ruthenium palladium arsenide (RuPdAs6) (Pn-3)
functional: r2SCAN+rVV10
volume: 19.4 Å³/atom

CaTe2O5 (Pbcn)
functional: DFT (r2SCAN)
volume: 17.5 Å³/atom
experiment: CaTe2O5 (P21/c): volume = 16.87 Å³/atom (293 K, diffraction)

potassium bismuth protactinium oxide (K3BiPa2O9) (Cmmm)
functional: DFT (r2SCAN)
volume: 15.9 Å³/atom

K2Ba2ZrTiTa2O12 (R-3m)
functional: DFT (r2SCAN)
volume: 13.3 Å³/atom

Zr4Sb3 (I-43d)
functional: r2SCAN+rVV10
volume: 22.8 Å³/atom

alpha-SnO (P4/nmm)
functional: DFT (r2SCAN)
volume: 17.9 Å³/atom
experiment: volume = 17.48 Å³/atom (diffraction)

barium neodymium telluride (BaNd18Te21) (P-62m)
functional: r2SCAN+rVV10
volume: 34.5 Å³/atom

tin tungsten oxide (SnWO4) (P21/c)
functional: DFT (r2SCAN)
volume: 14.6 Å³/atom
experiment: SnWO4 (Pnna): volume = 13.65 Å³/atom (diffraction)

EuZn7Ni8C32N32 (I222)
functional: DFT (r2SCAN)
volume: 17.1 Å³/atom

ZrTe2O6 (P21/c)
functional: DFT (r2SCAN)
volume: 15.4 Å³/atom

strontium zirconium nitride (SrZr4N5) (R-3m)
functional: DFT-PBEsol
volume: 12.7 Å³/atom

Ca3P2 (R-3c)
functional: DFT (r2SCAN)
volume: 29.0 Å³/atom